{"compound": "ZrMoPt4Si6", "space_group": "Pm", "system": "neutral Pt vacancy (V_Pt) (site 1 of 4), 24-atom supercell, elemental reference states", "method": "PET-MAD-S 1.6 (machine-learned potential)", "formation energy [eV]": 3.00}
{"compound": "tetragonal GeO2", "system": "Fe atom occupying a Ge lattice site (Fe_Ge), 25% Fe-doped", "method": "DFT (PBE)", "net spin moment of the cell [μB]": 2.002, "largest spin moment on one atom [μB]": 1.596}
{"compound": "TaIrSi", "space_group": "Pnma", "method": "DFT-LDA", "density of states within about 0.4 eV of the Fermi level [states/eV per atom]": 0.332}
{"compound": "La2NiSnO6", "space_group": "P2_1/c", "system": "(010) surface plane, 8.7 Å thin film", "method": "DFT (PBE)", "mean distance to the nearest neighbour [Å]": 2.102, "distance between the film's outermost nuclei [Å]": 7.790, "shortest distance between two atoms [Å]": 1.980}
{"compound": "GaAlNP", "space_group": "P3m1", "method": "DFT (PBE)", "lattice constant a [Å]": 3.519, "lattice constant c [Å]": 17.40}
{"compound": "osbornite (TiN)", "system": "(001) surface plane, 4.2 Å thin film", "method": "DFT (PBEsol)", "mean distance to the nearest neighbour [Å]": 2.050, "distance between the film's outermost nuclei [Å]": 2.187, "shortest distance between two atoms [Å]": 2.050}
{"compound": "alpha-GeTe", "system": "neutral Ge vacancy (V_Ge), 32 atoms per supercell", "method": "r2SCAN meta-GGA", "mean outward shift of the defect site's first shell of neighbours [Å]": 0.024, "largest shift of a host atom [Å]": 0.150}
{"compound": "ordered Sn0.5Si0.5O2", "space_group": "P-42_1m", "system": "(100) surface plane, 9.1 Å thin film", "method": "DFT-LDA", "electron affinity [eV]": 6.11}
{"compound": "ordered Ba0.25Ca0.25Sr0.5ZrO3", "space_group": "Imm2", "method": "HSE06 hybrid DFT", "computed band gap [eV]": 5.08}
{"compound": "MoSiO4", "space_group": "Cmmm", "system": "(100) surface plane, 9.5 Å thin film", "method": "PET-OMAD-S (machine-learned potential)", "surface energy [J/m²]": 1.78}
{"compound": "AlAs", "space_group": "Imm2", "system": "neutral As vacancy (V_As), Al-rich chemical potentials, 32 atoms per supercell, biaxial ε_∥ = -1.6% in (110)", "method": "DFT (PBEsol)", "formation energy [eV]": 2.89}
{"compound": "LaYSi", "space_group": "I4/mmm", "method": "PET-MAD-S 1.6 (machine-learned potential)", "lowest optical phonon at the zone centre (negative if imaginary) [cm⁻¹]": 60.51}
{"compound": "W2MoSi6", "space_group": "C222", "method": "r2SCAN meta-GGA", "lattice constant a [Å]": 4.579, "lattice constant b [Å]": 7.938, "lattice constant c [Å]": 6.599}
{"compound": "CdS", "space_group": "I-4m2", "system": "under +2% of biaxial strain in the (001) plane", "method": "SCAN", "computed widest gap near the Fermi level [eV]": 1.287, "computed gap between filled and empty levels [eV]": 1.287, "experiment": "unstrained CdS (phase not stated): band gap = 2.42 eV (direct, bulk)"}
{"compound": "WGe2", "space_group": "I4/mmm", "method": "DFT (PBE)", "density of states within about 0.4 eV of the Fermi level [states/eV per atom]": 0.286}
{"compound": "ScInGa2O6", "space_group": "P-3m1", "method": "DFT (PBEsol)", "bulk modulus [GPa]": 192}
{"compound": "Mo3ReS4Te4", "space_group": "Pm", "system": "neutral interstitial S (S_i), 24-atom supercell, elemental reference states", "method": "DFT-LDA", "remark": "doubtful: it includes the strain energy of another functional's geometry", "formation energy [eV]": 2.25}
{"compound": "BaSi2", "space_group": "P6/mmm", "system": "Y substituting for Ba, 1 in 12", "method": "DFT (PBEsol)", "density of states within about 0.4 eV of the Fermi level [states/eV per atom]": 0.513}
{"compound": "ordered W0.5Mo0.5Se2", "space_group": "Cm", "system": "two-dimensional crystal, layer number N = 1", "method": "vdW-DF-C09", "ionization energy [eV]": 5.42}
{"compound": "AgCuSnSe3", "space_group": "Cm", "system": "(010) surface plane, 6.2 Å thin film", "method": "DFT (PBEsol)", "ionization energy [eV]": 5.06}
{"compound": "HfTaN2", "space_group": "P-6m2", "system": "(11-20) surface plane, 7.5 Å thin film", "method": "DFT (PBEsol)", "surface energy [J/m²]": 2.76}
{"compound": "P", "system": "two-dimensional crystal", "method": "HSE06@PBE", "computed widest gap near the Fermi level [eV]": 2.654, "computed gap between filled and empty levels [eV]": 2.654}
{"compound": "ordered In0.4Ga0.2Al0.4P", "space_group": "Cm", "method": "DFT (PBEsol)", "electron effective mass [electron masses]": 0.13}
{"compound": "RuCo3Si4", "space_group": "R3", "system": "neutral Co-on-Ru antisite defect (Co_Ru), 32-atom supercell, elemental reference states", "method": "MACE-MPA-0 (machine-learned potential)", "formation energy [eV]": 0.19}
{"compound": "Si3CGe2", "space_group": "P3m1", "method": "DFT (PBE)", "density of states within about 0.4 eV of the Fermi level [states/eV per atom]": 0.127}
{"compound": "Ni2P", "space_group": "P-62m", "method": "DFT (PBEsol)", "lattice constant a [Å]": 5.815, "lattice constant c [Å]": 3.308, "experiment": "a = 5.861 Å (Ni2P type, 298 K, powder XRD)"}
{"compound": "TaC", "system": "thin (001)-oriented layer, ≈11 Å thick, Ta → V substitution at the outermost Ta sites", "method": "DFT (PBEsol)", "mean distance to the nearest neighbour [Å]": 2.103, "height between the outermost atoms [Å]": 8.796, "distance from a replaced site to the nearest atom of the rest of the film [Å]": 1.983}
{"compound": "NbCrGe", "space_group": "P-62m", "system": "(10-10) surface plane, 11.6 Å thin film", "method": "DFT (PBEsol)", "remark": "doubtful", "work function [eV]": 4.40}
{"compound": "Cd3S2Se", "space_group": "Cm", "system": "P substituting for Se (site 1 of 2), 1 in 6", "method": "DFT (PBEsol)", "lattice constant a [Å]": 15.51, "lattice constant b [Å]": 4.122, "lattice constant c [Å]": 9.957, "mean distance from the doped site to its 4 nearest neighbours [Å]": 2.485, "change in volume per atom [%]": -0.753}
{"compound": "3R-MoSSe", "space_group": "R3m", "system": "sheet, 3 layers", "method": "revTPSS", "computed band gap [eV]": 0.16, "experiment": "MoSSe (P3m1): optical gap = 1.68 eV (film, 1 layer, photoluminescence)"}
{"compound": "RbKS3", "space_group": "Cmc2_1", "method": "DFT (PBEsol)", "electron effective mass [electron masses]": 0.60}
{"compound": "HfZr2Ni3Al3", "space_group": "Amm2", "system": "(010) surface plane, 17.8 Å thin film", "method": "PET-OMat-S (machine-learned potential)", "surface energy [J/m²]": 1.97}